compound	space group	case	measured	functional	remark	result
monoclinic C₃GeO₈	C2	-	-	B3LYP	-	computed widest DOS gap near the Fermi level EF 6.556 eV; computed HOMO-LUMO gap 6.556 eV
rhombohedral ordered GaP₀.₄As₀.₆	R3m	substitutional S impurity at the P site (site 2 of 2), site fraction 1/8	undoped GaP0.4As0.6 (alloy, F-43m): band gap = 1.91 eV (300 K)	DFT (PBEsol)	-	computed widest DOS gap near the Fermi level EF 0.432 eV; computed HOMO-LUMO gap 0.000 eV
hexagonal ordered W₀.₅Mo₀.₅Te₂	P6̄m2	substitutional Sb impurity at the Te site (next to 3 W), +1% (0001) epitaxial strain, dopant fraction 1/16	-	r2SCAN+rVV10	-	computed widest DOS gap near the Fermi level EF 0.499 eV; computed HOMO-LUMO gap 0.000 eV
monoclinic ordered Hf₀.₇₅Zr₀.₂₅S₁.₂₅Se₀.₇₅	Cm	neutral Se vacancy (site 1 of 3), supercell size: 24 atoms	-	HSE06+D3(BJ)	doubtful: the moment doesn't fit the electron count, so bands are partly filled on this k-mesh	computed widest DOS gap near the Fermi level EF 0.222 eV; computed HOMO-LUMO gap 0.000 eV; total magnetization of the cell 1 μ_B; maximum atom-resolved spin moment 0.098 μ_B
tetragonal ordered Hf₀.₅Zr₀.₅SiO₄	I4̄m2	-	-	HSE06@PBE	-	computed widest DOS gap near the Fermi level EF 6.835 eV; computed HOMO-LUMO gap 6.835 eV
trigonal Al₃AsP₂	P3m1	-	-	HSEsol	-	computed widest DOS gap near the Fermi level EF 1.976 eV; computed HOMO-LUMO gap 1.976 eV
trigonal ordered Ga₀.₅In₀.₅N	P3m1	neutral N vacancy (next to 3 Ga and 1 In), supercell size: 36 atoms	Ga0.5In0.5N (alloy, wurtzite, P63mc): band gap = 1.75 eV (film, 295 K, optical absorption)	DFT (PBEsol)	doubtful	computed widest DOS gap near the Fermi level EF 1.210 eV
rhombohedral GaInO₃	R3̄	neutral Cu interstitial, supercell size: 40 atoms	undoped GaInO3 (β-Ga2O3 type, C2/m): band gap = 3.3 eV (approximate)	revPBE+D3(BJ)	-	computed widest DOS gap near the Fermi level EF 0.249 eV; computed HOMO-LUMO gap 0.000 eV
monoclinic ordered MoS₁.₅Se₀.₅	Cm	-	MoS1.5Se0.5 (alloy, P63/mmc): optical gap = 1.79 eV (1 layer, photoluminescence)	DFT-LDA	-	computed widest DOS gap near the Fermi level EF 0.655 eV; computed HOMO-LUMO gap 0.655 eV
trigonal ordered GaP₀.₇₅As₀.₂₅	P3m1	substitutional Ge impurity at the As site, site fraction 1/4	GaP0.75As0.25 (alloy, F-43m): band gap = 2.12 eV (300 K, indirect, single-crystal epitaxial film, optical measurement)	MS2	doubtful: the moment doesn't fit the electron count, so bands are partly filled on this k-mesh	computed widest DOS gap near the Fermi level EF 0.817 eV; computed HOMO-LUMO gap 0.000 eV
tetragonal LuNaSSe	I4₁md	neutral S-on-Se antisite, supercell size: 32 atoms	-	DFT (PBE)	-	computed widest DOS gap near the Fermi level EF 2.011 eV; computed HOMO-LUMO gap 2.011 eV
ScAlO3	Cm	-	-	HSE06 hybrid DFT	-	computed widest DOS gap near the Fermi level EF 5.640 eV; computed HOMO-LUMO gap 5.640 eV